DFT results

When YInO3 (R3c) is calculated with DFT (PBEsol), the hole mass (harmonic mean over directions) is 2.011 m_e, the shear modulus (Hill average) is 57.04 GPa, the Young's modulus (Hill average) is 151.8 GPa, the elastic constant C11 is 259.1 GPa and the elastic constant C12 is 144.9 GPa.

We ran PBE+D3(BJ) on hexagonal WVS4 (No. 187) (+1% biaxial strain in the (0001) plane) and found that its lattice constant a is 3.180 Å, its lattice constant c is 11.82 Å, its density is 5.823 g/cm³, its mean distance to the nearest neighbour is 2.382 Å, its shortest distance from S to its first shell of neighbours is 2.352 Å and its longest distance from S to its first shell of neighbours is 2.411 Å.

When Cd2CuGeO4 (Cm) (on the lattice of Mg2CuGeO4) is calculated with DFT-LDA, the calculated band gap is 0.00 eV.

When P$_{2}$TaNbO$_{8}$ (Pm, no. 6) is calculated with DFT (PBEsol), the mean distance from the P site to its 7 nearest neighbours is 2.379 Å.

We ran DFT (PBE) on HfSnO4 (Cmmm) (+2% uniaxial strain along [100]) and found that its lowest optical phonon at the zone centre (negative if imaginary) is 114.6 cm⁻¹ and its mean electronic relative permittivity is 4.553.

When cubic SRO (under 2.5 GPa) is calculated with DFT (r2SCAN), the net magnetic moment is 0.41 μB per atom. As measured, SrRuO3 (orthorhombic distorted perovskite (GdFeO3 type), Pnma) at ambient pressure has a saturation moment per atom of 0.28 μB (high-field magnetization).

When BiSi$_{3}$ (Im-3m, no. 229) ((001) biaxial strain, ε = -1%) is calculated with DFT (PBEsol), the density of states within about 0.2 eV of the Fermi level is 0.533 states/eV per atom, the energy relative to the unstrained cell is 2.853 meV/atom and the mean in-plane stress, positive in tension is -2.292 GPa.

When rhombohedral FeF3 (R-3c) is calculated with DFT-LDA (remark: doubtful: it relaxed to a cell whose proportions differ from the given one's by over 8%), the volume is 11.3 Å³ per atom. When it is measured, the volume is 12.98 Å³/atom (diffraction).

When SrSn$_{2}$As$_{2}$ (R-3m, no. 166) ((0001) biaxial strain, ε = +0.8%) is calculated with DFT (PBEsol), the lowest optical phonon at the zone centre (negative if imaginary) is 64.11 cm⁻¹.

We ran DFT (r2SCAN) on Ca2MgMn2O7 (I4/mmm) and found that its net magnetic moment is 0.00 μB per atom.

We ran SevenNet-l3i5 (machine-learned potential) on V$_{2}$MnRu (P4/mmm, no. 123) and found that its volume is 12.9 Å³ per atom.

When ZrNb$_{2}$TiSi$_{4}$ (Pmm2, no. 25) is calculated with PET-OMat-S (machine-learned potential), the lowest optical phonon at the zone centre (negative if imaginary) is -57.24 cm⁻¹.